Compound	Space group	System	Functional	Remark	Result	observed
ordered Sr0.5Ca1.5Cu	#99	-	DFT-PBEsol	-	bulk modulus B0 27 GPa	-
S3 Sn1 Te1 Ti1	#156	-	HSE06+D3(BJ)	-	theoretical energy gap 0.00 eV	-
SnGe2STe2	P3m1	at 2 GPa	r²SCAN-L	-	volume 26.1 Å³ per atom	-
Al1 Cu1 S2	#6	at p = 0.5 GPa	HSE06+D3(BJ)	-	minimum optical phonon frequency ω_min at the Γ point (imaginary modes negative) 115.5 1/cm	-
Au2 Lu1 Rh1	#123	-	SCAN	-	theoretical energy gap 0.00 eV	-
Al1 Ga1 In2 P4	#160	constrained to the In2GaAlAs4 lattice	DFT-r2SCAN	-	mean nearest-neighbour (NN) spacing 2.494 angstrom; mean bond length between the P site and its 4 nearest neighbours 2.553 angstrom	-
As1 S1 Sc1	#129	-	PET-OMat-S (machine-learned potential)	-	heat of formation -1.34 eV/atom	-
Al1 Mo1 Pt1 W1	#216	-	DFT-PBEsol	-	volume 15.0 Å³ per atom	-
1T-NbSe2	-	-	r²SCAN+D3(BJ)	without LO-TO splitting	highest optical phonon frequency at Γ 311 1/cm	-
Mg4TaNbN6	C2	-	DFT-r2SCAN	-	theoretical energy gap 1.34 eV	-
NbSi	Cmcm	-	r²SCAN+SOC	doubtful: it includes the strain energy of another functional's geometry	heat of formation -0.59 eV/atom	-
Ga2CO	I-42d	on the lattice of Al2CO	DFT (LDA)	-	theoretical lowest direct bandgap 2.172 eV	-
Ga1 La1 N1 Pd1	#129	-	DFT-HSE06	-	volume 17.6 Å³ per atom	-
Zn2SiO4	I-42d	-	DFT-HSE06	-	heat of formation -2.15 eV/atom	Zn2SiO4 (R-3): formation enthalpy -1636.7 kJ/mol, or -2.4233 eV/atom (298 K)
Ag2 Cs2 Hf1 S1 Se3	#1	-	DFT-r2SCAN	doubtful	mh* (harmonic average over directions) 0.843 mₑ	-
Al1 Pd1 Ti1 Zn1	#216	-	SevenNet-l3i5 (machine-learned potential)	-	volume 15.2 Å³ per atom	-
Mg1 O5 Si1 Sn1	#9	-	DFT-r2SCAN	-	static dielectric constant 8.1	-
ordered In0.4Al0.6N	#160	-	r²SCANh+SOC	-	theoretical energy gap 2.03 eV	-
Ba1 Ge2 Ni2 O7	#139	-	r²SCAN+rVV10	not the ground state	volume 10.6 Å³ per atom	-
ZrMo2C2	Immm	-	PET-MAD-S 1.6 (machine-learned potential)	-	volume 13.2 Å³ per atom	-
Pb5 Rh4 Sn3	#215	-1.2% [110] uniaxial strain	HSEsol+SOC	-	strain energy Es 1.474 meV/atom; tension-positive uniaxial stress -1.551 GPa	-
Cd1 Mg1 S4 Zn2	#8	+1.6% isotropic strain within the (001) plane	DFT-PBEsol	-	static dielectric constant 8.8	-
L10 FePt	P4/mmm	+1% uniaxial strain along [100]	DFT-r2SCAN	-	density of states within about 0.2 eV of the Fermi energy 0.629 states/eV per atom; avg. Fermi velocity vF 5.247 10⁵ m/s; spin polarization near the Fermi level -57.70 %; highest spin moment of any atom 3.305 μB; strain energy Es 1.420 meV/atom; tension-positive uniaxial stress 2.978 GPa	FePt (P4/mmm): ordered moment 2.8 μB (for Fe, by neutron diffraction, on a bulk sample)
Gd3 Se1 Te2	#164	-	DFT-HSE06	not the ground state	bulk modulus B0 67 GPa	-